At the PBEsol+SOC level, Na₂Li₂MoO₄ in No. 12 shows a maximum local spin moment of 1.604 μ_B and a largest orbital moment magnitude on any atom of 0.066 μ_B.
Experimentally, ZrN (Fm-3m) has a shear modulus of 160 GPa, a Young's modulus of 500 GPa (cubic), a C12 of 88 GPa (295 K, neutron scattering) and a C44 of 138 GPa (rock salt). According to DFT (r2SCAN), rocksalt zirconium mononitride has an average DOS within approximately ±0.2 eV of the Fermi level of 0.326 states/eV per atom, an average Fermi velocity of 10.40 10⁵ m/s, a G_VRH of 157.3 GPa, an E_Hill of 393.7 GPa, an elastic stiffness coefficient c12 of 116.4 GPa and an elastic stiffness coefficient c44 of 124.8 GPa.
At the DFT (r2SCAN) level, ordered Cd₀.₂Hg₀.₄Zn₀.₄S in No. 160 shows a mass per unit volume of 5.751 g/cm^3, a mean nearest-neighbour distance of 2.426 angstrom, a unit-cell parameter a of 4.013 angstrom, a c of 99.94 angstrom and a mean bond length between the S site and its 4 nearest neighbours of 2.476 angstrom.
At the mBEEF level, CaSbO₃ in No. 148 ([112̄0]–[0001] shear strain: +4.5%) shows a median optical transition energy of 6.188 eV, an E_strain of 4.500 meV per atom and a tangential stress of 2.316 GPa.